First-principles data

## β-Ga2O3 (space group C2/m)
r2SCAN results
a-axis length: 12.26 Å
unit-cell parameter b: 3.039 Å
cell parameter along the c axis: 5.808 Å
density ρ: 5.927 g/cm3
average nearest-neighbor distance ⟨dNN⟩: 1.862 Å
∠(a, c) of the conventional cell: 103.8 deg
experiment: a = 4.982, c = 13.433 Å (298 K, on the paper's own axes), density 5.88 g/cm³ (beta)

## hexagonal Ti2Ge (space group P63/mmc)
r2SCAN results
a-axis length: 4.490 Å
cell parameter along the c axis: 5.353 Å
density ρ: 5.983 g/cm3
average nearest-neighbor distance ⟨dNN⟩: 2.620 Å
average bond length from Ge to its 11 closest atoms: 2.785 Å

## chalcopyrite ZnSnAs2, +1% biaxial strain in the (001) plane
HSE06 results
a-axis length: 5.943 Å
cell parameter along the c axis: 11.68 Å
density ρ: 5.378 g/cm3
average nearest-neighbor distance ⟨dNN⟩: 2.528 Å
shortest Sn nearest-neighbour distance: 2.624 Å
longest Sn–X distance (X = first-shell neighbor): 2.624 Å
experiment: unstrained ZnSnAs2 (I-42d): a = 5.851, c = 11.703 Å (experimental value quoted from earlier work), density 5.53 g/cm³ (298 K, pycnometry)

## hexagonal CdB2 (space group P6/mmm)
r2SCAN results
a-axis length: 3.139 Å
cell parameter along the c axis: 3.890 Å
density ρ: 6.704 g/cm3
average nearest-neighbor distance ⟨dNN⟩: 2.094 Å
average bond length from Cd to its 12 closest atoms: 2.658 Å

## Be2CdZn2S5 (space group R3m), at 4 GPa
r2SCAN results
a-axis length: 3.650 Å
cell parameter along the c axis: 45.91 Å
density ρ: 3.964 g/cm3
average nearest-neighbor distance ⟨dNN⟩: 2.185 Å
shortest Be nearest-neighbour distance: 2.048 Å
longest Be–X distance (X = first-shell neighbor): 2.195 Å

## rhombohedral PtF3 (space group R-3c)
r2SCAN results
remark: doubtful
a-axis length: 5.079 Å

## rhombohedral Rb2K2HgP2 (space group R-3m)
r2SCAN results
a-axis length: 5.736 Å
cell parameter along the c axis: 28.08 Å
density ρ: 3.185 g/cm3
average nearest-neighbor distance ⟨dNN⟩: 2.981 Å

## monoclinic Pb5SeTe4 (space group C2/m)
r2SCAN results
a-axis length: 15.15 Å
unit-cell parameter b: 4.571 Å
cell parameter along the c axis: 11.19 Å
density ρ: 8.001 g/cm3
average nearest-neighbor distance ⟨dNN⟩: 3.189 Å
∠(a, c) of the conventional cell: 119.5 deg

## rhombohedral K2YTlI6 (space group R3)
r2SCAN results
a-axis length: 8.613 Å
cell parameter along the c axis: 22.19 Å
density ρ: 3.959 g/cm3
average nearest-neighbor distance ⟨dNN⟩: 3.178 Å

## trigonal GaAlSeS (space group P3m1)
r2SCAN+D3(BJ) results
a-axis length: 3.670 Å
cell parameter along the c axis: 7.943 Å
density ρ: 3.723 g/cm3
average nearest-neighbor distance ⟨dNN⟩: 2.385 Å
average bond length from Se to its 3 closest atoms: 2.438 Å

## MoN2 (space group P-6m2)
r2SCAN results
a-axis length: 2.910 Å
cell parameter along the c axis: 3.881 Å
density ρ: 7.235 g/cm3
average nearest-neighbor distance ⟨dNN⟩: 1.626 Å
shortest N nearest-neighbour distance: 1.395 Å
longest N–X distance (X = first-shell neighbor): 1.395 Å

## cubic AlSb (space group F-43m)
HSE06 results
a-axis length: 6.169 Å
density ρ: 4.208 g/cm3
average nearest-neighbor distance ⟨dNN⟩: 2.671 Å
shortest Al nearest-neighbour distance: 2.671 Å
longest Al–X distance (X = first-shell neighbor): 2.671 Å
experiment: a = 6.135 Å (zinc blende), density 4.26 g/cm³ (cubic, 298 K)

## tetragonal SnSi7 (space group I-42m), -3% biaxial strain in the (001) plane
r2SCAN results
a-axis length: 5.410 Å
cell parameter along the c axis: 11.38 Å
density ρ: 3.143 g/cm3
average nearest-neighbor distance ⟨dNN⟩: 2.356 Å
shortest Sn nearest-neighbour distance: 2.531 Å
longest Sn–X distance (X = first-shell neighbor): 2.531 Å

## rhombohedral Ge3Si (space group R3m)
r2SCAN results
a-axis length: 3.965 Å
cell parameter along the c axis: 19.42 Å
density ρ: 4.635 g/cm3
average nearest-neighbor distance ⟨dNN⟩: 2.413 Å
shortest Si nearest-neighbour distance: 2.398 Å
longest Si–X distance (X = first-shell neighbor): 2.418 Å

## trigonal GaAlAsSb (space group P3m1), -3.6% biaxial strain in the (0001) plane
r2SCAN results
a-axis length: 4.013 Å
cell parameter along the c axis: 6.987 Å
density ρ: 4.999 g/cm3
average nearest-neighbor distance ⟨dNN⟩: 2.476 Å
shortest Sb nearest-neighbour distance: 2.549 Å
longest Sb–X distance (X = first-shell neighbor): 2.672 Å

## rhombohedral GeSi3 (space group R-3), +1% biaxial strain in the (0001) plane
r2SCAN results
a-axis length: 9.603 Å
cell parameter along the c axis: 5.785 Å
density ρ: 3.383 g/cm3
average nearest-neighbor distance ⟨dNN⟩: 2.350 Å
shortest Si nearest-neighbour distance: 2.323 Å
longest Si–X distance (X = first-shell neighbor): 2.466 Å

## Ti3InN (space group Pm-3m)
r2SCAN results
a-axis length: 4.181 Å
density ρ: 6.190 g/cm3
average nearest-neighbor distance ⟨dNN⟩: 2.264 Å
shortest N nearest-neighbour distance: 2.090 Å
longest N–X distance (X = first-shell neighbor): 2.090 Å
experiment: a = 4.19 Å (powder), density 6.15 g/cm³ (cubic, X-ray density)

## orthorhombic Ag2GeTe2S (space group Cmc21), at 1 GPa
r2SCAN results
a-axis length: 13.10 Å
unit-cell parameter b: 7.358 Å
cell parameter along the c axis: 6.817 Å
density ρ: 5.819 g/cm3
average nearest-neighbor distance ⟨dNN⟩: 2.456 Å
shortest Ge nearest-neighbour distance: 2.308 Å

## cubic Ru2AlSi (space group Fm-3m)
r2SCAN results
a-axis length: 5.869 Å
density ρ: 8.451 g/cm3
average nearest-neighbor distance ⟨dNN⟩: 2.541 Å

## Cd2AlPN4 (space group Pmn21)
r2SCAN results
a-axis length: 6.124 Å
unit-cell parameter b: 5.931 Å
cell parameter along the c axis: 5.310 Å
density ρ: 5.835 g/cm3
average nearest-neighbor distance ⟨dNN⟩: 1.828 Å
average bond length from P to its 4 closest atoms: 1.664 Å

## cubic Ba2LaFeO6 (space group Fm-3m)
HSE06 results
remark: not the ground state
a-axis length: 8.372 Å
density ρ: 6.401 g/cm3
average nearest-neighbor distance ⟨dNN⟩: 2.128 Å

## tetragonal TiTa2Ru (space group I4/mmm)
r2SCAN results
a-axis length: 4.438 Å
cell parameter along the c axis: 13.30 Å
density ρ: 12.95 g/cm3
average nearest-neighbor distance ⟨dNN⟩: 2.738 Å

## PbTe (space group P63/mmc)
PBEsol results
a-axis length: 4.469 Å
cell parameter along the c axis: 7.850 Å
density ρ: 8.188 g/cm3
average nearest-neighbor distance ⟨dNN⟩: 3.242 Å
experiment: PbTe (cubic, Fm-3m): density 8.2459 g/cm³

## tetragonal Co2RuSi2 (space group I4/mmm)
r2SCAN results
a-axis length: 3.480 Å
cell parameter along the c axis: 9.994 Å
density ρ: 7.547 g/cm3
average nearest-neighbor distance ⟨dNN⟩: 2.302 Å
shortest Co nearest-neighbour distance: 2.198 Å
longest Co–X distance (X = first-shell neighbor): 2.461 Å

## cubic Fr2PdH6 (space group Fm-3m), at 3 GPa
r2SCAN results
a-axis length: 8.694 Å
density ρ: 5.645 g/cm3
average nearest-neighbor distance ⟨dNN⟩: 1.957 Å

## eta-AuSn4 (space group Ccce), +0.8% biaxial strain in the (001) plane
r2SCAN results
a-axis length: 6.542 Å
unit-cell parameter b: 12.13 Å
cell parameter along the c axis: 6.487 Å
density ρ: 8.671 g/cm3
average nearest-neighbor distance ⟨dNN⟩: 2.898 Å
shortest Au nearest-neighbour distance: 2.898 Å
experiment: AuSn4 (Ccce): a = 6.516 Å (298 K, Bond X-ray diffractometry, on the paper's own axes); unstrained AuSn4 (η, PtSn4 type, Aea2): density 9.2 g/cm³

## ZnSnBi2 (space group I-42d), -0.75% uniaxial strain along [001]
r2SCAN results
a-axis length: 6.522 Å
cell parameter along the c axis: 13.03 Å
density ρ: 7.218 g/cm3
average nearest-neighbor distance ⟨dNN⟩: 2.775 Å
shortest Zn nearest-neighbour distance: 2.724 Å
longest Zn–X distance (X = first-shell neighbor): 2.724 Å

## monoclinic Cd2Zn2STe2Se (space group Pm)
r2SCAN results
a-axis length: 7.444 Å
unit-cell parameter b: 4.274 Å
cell parameter along the c axis: 7.445 Å
density ρ: 5.399 g/cm3
average nearest-neighbor distance ⟨dNN⟩: 2.520 Å
∠(a, c) of the conventional cell: 110.4 deg

## tetragonal BaCuAlSi2 (space group I-4m2)
r2SCAN results
a-axis length: 4.391 Å
cell parameter along the c axis: 10.29 Å
density ρ: 4.752 g/cm3
average nearest-neighbor distance ⟨dNN⟩: 2.699 Å

## orthorhombic Mg3ZnO4 (space group Pmmm), -1% uniaxial strain along [010]
r2SCAN results
a-axis length: 2.993 Å
unit-cell parameter b: 4.171 Å
cell parameter along the c axis: 5.980 Å
density ρ: 4.499 g/cm3
average nearest-neighbor distance ⟨dNN⟩: 2.086 Å
shortest Mg nearest-neighbour distance: 2.086 Å

## trigonal Cd3Mg3Se5Te (space group P3m1)
r2SCAN results
a-axis length: 4.338 Å
cell parameter along the c axis: 21.14 Å
density ρ: 4.495 g/cm3
average nearest-neighbor distance ⟨dNN⟩: 2.620 Å

## trigonal ZrTa2Rh9 (space group P-3m1), +2% uniaxial strain along [11-20]
r2SCAN results
a-axis length: 5.497 Å
cell parameter along the c axis: 6.703 Å
density ρ: 12.89 g/cm3
average nearest-neighbor distance ⟨dNN⟩: 2.718 Å
shortest Ta nearest-neighbour distance: 2.720 Å
longest Ta–X distance (X = first-shell neighbor): 2.802 Å